Simulation summary

When V$_8$Mo (I4/mmm, No. 139) is calculated with PET-MAD-S 1.6 (machine-learned potential), the compression modulus is 140 GPa.
We ran PET-OMat-S (machine-learned potential) on GaGe2Sb (I-42d) and found that its compression modulus is 45 GPa.
We ran r²SCAN on Ba$_4$Sr$_2$N$_3$H$_3$ (C2/m, No. 12) and found that its compression modulus is 35 GPa.
When ZrW$_2$ (P6$_3$/mmc, No. 194) is calculated with EAM (force field), the compression modulus is 219 GPa.
We ran rigid-ion Morse (force field) on Ca$_4$ZnO$_5$ (I4, No. 79) and found that its compression modulus is 119 GPa.
When Ru2Cu3Pt5Al4 (Amm2) is calculated with PBEsol, the compression modulus is 193 GPa.
We ran PBEsol on CsRb$_2$TaS$_2$Se$_2$ (Fmm2, No. 42) and found that its compression modulus is 16 GPa.
When Cu2Sn3Pb (Pn-3m) is calculated with PBEsol, the compression modulus is 71 GPa.
When Fe$_2$Pd$_3$Ni (C2/m, No. 12) is calculated with PBEsol, the compression modulus is 197 GPa.
We ran HISS on YNiGa2 (Cmcm) and found that its compression modulus is 102 GPa.
When TiW$_6$ (R$\bar{3}$, No. 148) is calculated with EAM (force field), the compression modulus is 261 GPa.
When LaPtPdIn (P6$_3$mc, No. 186) is calculated with PBEsol, the compression modulus is 107 GPa.
When HfZrSnS$_2$Te$_3$Se (Cm, No. 8) is calculated with r²SCAN+D3(BJ), the compression modulus is 25 GPa.
When NiIr$_2$Si$_2$ (C2/m, No. 12) is calculated with SevenNet-l3i5 (machine-learned potential), the compression modulus is 201 GPa.
When tetragonal LaVO$_4$ is calculated with PBEsol, the compression modulus is 115 GPa. As measured, LaVO4 (I41/amd) has a bulk modulus of 93 GPa (nanostructure, high-pressure XRD).
When Pd$_2$Ni (C2/m, No. 12) is calculated with PBEsol, the compression modulus is 204 GPa.
We ran MACE-MPA-0 (machine-learned potential) on Pt$_2$Ni$_2$Cu$_3$Ru (I4mm, No. 107) and found that its compression modulus is 189 GPa.
When Ba2NbSnO6 (Fm-3m) is calculated with PBEsol, the compression modulus is 138 GPa.
We ran SevenNet-0 (machine-learned potential) on Hf$_4$NiSn (P4/mcc, No. 124) and found that its compression modulus is 108 GPa.
We ran PET-MAD-S 1.6 (machine-learned potential) on MgCdSeTe (R3m) and found that its compression modulus is 42 GPa.
We ran EAM (force field) on Zr4CoAg (P4/mcc) and found that its compression modulus is 112 GPa.
We ran PBEsol on Sr$_2$PdGe$_2$ (C2/m, No. 12) and found that its compression modulus is 49 GPa.
We ran PBEsol on LiAgGa2S4 (I-4) and found that its compression modulus is 58 GPa.
We ran PET-OMat-S (machine-learned potential) on Ir$_2$Rh$_7$ (P$\bar{3}$1m, No. 162) and found that its compression modulus is 264 GPa.